DFT results

compound	space group	case	theory	remark	volume [Å^3/atom]	expt.
CrNi₅	F-43m	-	GGA-PBEsol	not the ground state	11.0	-
AuBaGa₂In	Imm2	-	GGA-PBEsol	-	23.6	-
Pt₂Ru₄TaW	I4/mmm	-	DFT-LDA	-	14.1	-
Ag₂K₂S₄Th	C2/m	-	GGA-PBEsol	-	24.3	-
Cu2InGaS4	I-4	-	r²SCAN	-	19.9	-
HfN₂OZr	I4mm	-	MS0	-	17.4	-
Cu₂InPd	P4/mmm	-	r²SCAN	-	14.6	-
ordered Sr₀.₇₅Ca₀.₂₅O	P-43m	-	r²SCAN	-	20.7	-
AlCuFe	P4/nmm	-	GGA-PBEsol	-	11.9	-
Mg₆NZn₂	P4/mmm	-	HSE	-	17.6	-
Mn₅Mo	C2/m	-	r²SCAN	doubtful	14.2	-
AlB2N3	Cm	-1% uniaxial strain along [100]	r²SCAN+rVV10	-	8.5	-
CNTa₄	C2/m	-	AM05	-	13.4	-
InGaAlVAs4	Pm	+0.8% uniaxial strain along [100]	r²SCAN0	-	24.3	-
Ag₂CaCl₆Sr	R3	-	vdW-DF3-opt2	-	26.3	-
ordered GaAs₀.₅Sb₀.₅	P3m1	+2.4% [11-20] uniaxial strain	r²SCAN+D3(BJ)	-	25.7	-
MgPd2Sn	Fm-3m	-	DFT-LDA	-	16.0	-
AuO₂Sc	R-3m	biaxially strained by +3% in the (0001) plane	GGA-PBEsol	-	14.1	-
AlAs₄Ga₂In	Amm2	-	HSE	-	24.3	-
Al₃As₂N	I-4m2	+1.5% [110] uniaxial strain	PET-OMat-S (machine-learned potential)	-	18.3	-
Ni₂PtTi	Cmcm	-	SOGGA11	-	13.5	-
AlAs₃B₂InP	Cm	-	HSE	-	18.7	-
Mo₅Sn	P2/m	-	r²SCAN	-	16.3	-
TaCo2B2	I4/mmm	-0.75% biaxial strain in the (110) plane	HSE	-	9.3	-
AlC₂W	P3m1	-	HSE	-	12.5	-
C₂Ga₂NbZr₃	P3m1	-	GGA-PBEsol	-	15.9	-
GeW	P2₁3	-	r²SCAN	-	15.4	-
AgK₂LiO₂	I4/mmm	-	PET-OMat-S (machine-learned potential)	-	20.5	-
Pb3SnSeTe3	P4/mmm	+2% biaxial strain in the (001) plane	PET-OMat-S (machine-learned potential)	-	34.7	-
HgF2	Pnma	-	PET-MAD-S 1.6 (machine-learned potential)	-	13.0	HgF2 (Fm-3m): volume = 14.17 Å³/atom (diffraction)
CTi₂Zr	C2/m	-	MS-PBEl	-	16.0	-
C₃Ti₂WZr₃	P3m1	-	r²SCAN	-	15.1	-